Simulation summary

| formula | space group | method | remark | result | experiment |
|---|---|---|---|---|---|
| LuIr3B2 | P6/mmm | r2SCAN, from the optical spectrum | - | free-carrier plasma energy 4.43 eV | - |
| Mn₃GaC | Pm3̄m | r2SCAN meta-GGA | - | volume per atom 13 Å³ per atom | volume = 11.83 Å³/atom (diffraction) |
| Rb2GaCl7 | P21/m | HSE06 hybrid DFT | without LO-TO splitting | ω_max(Γ) 398 cm⁻¹ | - |
| NbCu₂Ga₅ | I4/mmm | r2SCAN meta-GGA | - | incompressibility 119 GPa | - |
| RaHgO₂ | R3̄m | r2SCAN+rVV10 | - | volume per atom 25 Å³ per atom | - |
| K₂ZrO₃ | Cmc2₁ | r2SCAN meta-GGA | - | density ρ 3.37 g cm⁻³; cohesive energy E_c 5.34 eV atom⁻¹ | K2ZrO3 (Pnma): density = 3.3 g/cm³ (single crystal, X-ray density, X-ray diffraction) |
| NaInTe₂ | I4/mcm | r2SCAN+rVV10 | - | density ρ 5.29 g cm⁻³; energy above the convex hull of competing phases -20 meV atom⁻¹; cohesive energy E_c 2.93 eV atom⁻¹ | - |
| Hg₃Ta₂Se₄ | R3̄m | r2SCAN+D4 | - | maximum local moment m_max 0.36 Bohr magnetons; net magnetization 0.00 T; lowest energy among non-FM spin configurations, referenced to FM -16 meV per magnetic atom | - |
| SrLa2Ge2Br3 | C2/m | the learned potential PET-MAD, at its own relaxed structure and not DFT's | - | MLIP-relaxed volume 31.01 Å³ per atom; ML-potential energy of formation for structures optimised with the same potential -1.681 eV atom⁻¹; machine-learned force field energy above the hull of competing phases at MLFF-optimised geometries 58 meV atom⁻¹ | - |
| CeThO₄ | P4/mmm | r2SCAN meta-GGA | - | volume per atom 14 Å³ per atom | - |
| KBaGeP₂ | Fmmm | the Wannier-Mott model (on r2SCAN's masses and permittivity) | - | Wannier-Mott exciton binding energy 0.135 eV; a_exc (Wannier-Mott) 7.7 angstrom | - |
| ZrP₃ | Pnma | r2SCAN meta-GGA | - | volume per atom 17 Å³ per atom | - |